DFT results

Formula	Space group	Case	Method	Remark	Result	experiment
Hf2CN	P4/nmm	-	MS1	doubtful: it includes the strain energy of another functional's geometry	E_form -1.41 eV atom⁻¹	-
(001) iron dititanate surface	Cmcm	film thickness 20.0 Å	PBEsol+DMFT	-	largest screened d-shell local moment in the paramagnetic phase 3.830 μB; maximum instantaneous local moment of a d shell 3.859 μB	-
Ba5Sb4	Cmce	-	HSE06	-	length of lattice vector a 17.93 Å; b 9.092 Å; unit-cell parameter c 9.136 Å; theoretical density 5.235 g cm⁻³; average nearest-neighbor distance 3.362 Å; separation of the closest pair of atoms 2.887 Å	a = 17.749, b = 9.021, c = 9.059 Å (database entry's cell, on the paper's own axes); Ba5Sb4 (Gd5Si4 type, Pnma): density 5.37 g/cm³ (X-ray density, X-ray diffraction)
HfTi3C2N2	R-3m	neutral O at an interstitial site (O_i), 32-atom cell, μi = μi(pure element)	r2SCAN+D3(BJ)	-	E_f 2.08 eV	-
Ta4Al5	I4/mmm	-	GAM	-	near-Fermi-level density of states (DOS, window half-width ≈ 0.4 eV) 0.417 states/eV per atom	-
(001) NiCr2S4 surface	C2/m	film thickness 10.3 Å	PBEsol	-	average nearest-neighbor distance 2.173 Å; z_max − z_min of the slab's atomic positions 9.659 Å; separation of the closest pair of atoms 2.065 Å	-
ilmenite nickel(II) titanate	-	Si-on-Ni substitution (Si_Ni), site fraction 1/8	r2SCAN	not the ground state	length of lattice vector a 5.003 Å; unit-cell parameter c 13.66 Å; mean distance between the dopant and its 6 nearest neighbours 1.829 Å; volume change per atom -1.328 %	-
NbCuIn2	P4/mmm	neutral missing Nb atom (v_Nb), 32 atoms/cell	HSEsol	-	near-Fermi-level density of states (DOS, window half-width ≈ 0.4 eV) 0.248 states/eV per atom	-
Mn6Fe6Pt2CoNi	I4mm	-	SevenNet-l3i5 (machine-learned potential)	-	volume 12.0 Å^3/atom	-
langasite Ba3Fe3Si2TaO14	-	neutral missing Si atom (v_Si), 46 atoms/cell	r2SCAN+rVV10	not the ground state	total spin magnetic moment of the cell 28 μB; highest spin moment of any atom 3.879 μB	-
(11-20) CaTlSbCl6 surface	P312	film thickness 14.0 Å	r2SCAN	-	ionisation energy 6.82 eV	-
hafnium tungstate	P-3m1	sheet, 1-layer slab	HISS	-	conduction band minimum below the vacuum level 4.69 eV	-
SnGe5	P3m1	Ga-on-Sn substitution (Ga_Sn) (site 1 of 2), site fraction 1/8	HSE06	-	calculated gap between the highest occupied and lowest unoccupied levels 0.000 eV	-
(10-10) Fe5Sn surface	P-3m1	film thickness 10.6 Å	LDA	doubtful: it includes the strain energy of another functional's geometry	γ_surf 2.89 J/m²	-
CdZnTe2	R3m	neutral missing Te atom (v_Te) (site 5 of 8), 48 atoms/cell	HSE06	-	calculated maximum gap around the Fermi energy 1.353 eV; calculated gap between the highest occupied and lowest unoccupied levels 1.353 eV	-
SrCaPtAl	R3m	(11-20) surface, 8.6 Å film	LDA	doubtful	near-Fermi-level density of states (DOS, window half-width ≈ 0.2 eV) 0.742 states/eV per atom	-
(110) TiPdZn2 surface	F-43m	film thickness 10.8 Å	LDA	doubtful: it includes the strain energy of another functional's geometry	γ_surf 1.85 J/m²	-
Ca2Au4Ga3Sn	C222	Cu-on-Au substitution (Cu_Au) (site 3 of 3), site fraction 1/12	PBEsol	-	near-Fermi-level density of states (DOS, window half-width ≈ 0.4 eV) 0.398 states/eV per atom	-
(110) germanium ditelluride surface	I-42d	film thickness 12.4 Å	HSE06	-	calculated Eg (direct) 0.814 eV	-
dinickel boride	I4/mcm	Ge-on-Ni substitution (Ge_Ni), site fraction 1/16	r2SCAN	-	length of lattice vector a 4.972 Å; unit-cell parameter c 4.225 Å; mean distance between the dopant and its 15 nearest neighbours 2.491 Å; volume change per atom 2.059 %	-
sodium zirconium chloride	R-3	-	r2SCAN+D3(BJ)	-	E_form -2.18 eV atom⁻¹	Na2ZrCl6 (P-3m1): formation enthalpy -1835 kJ/mol (298 K)
Ta3NbSe8	R3m	-	TM	doubtful: it includes the strain energy of another functional's geometry	energy relative to the composition-weighted average of TaSe2 and NbSe2 in their R3m forms -1.008 meV/atom	-
HgZn2SSe2	Cm	-	TASK	-	calculated maximum gap around the Fermi energy 1.620 eV; calculated gap between the highest occupied and lowest unoccupied levels 1.620 eV	-
TaPd2	Immm	(010) surface, 7.7 Å film	HISS	doubtful: it includes the strain energy of another functional's geometry	γ_surf 2.64 J/m²	-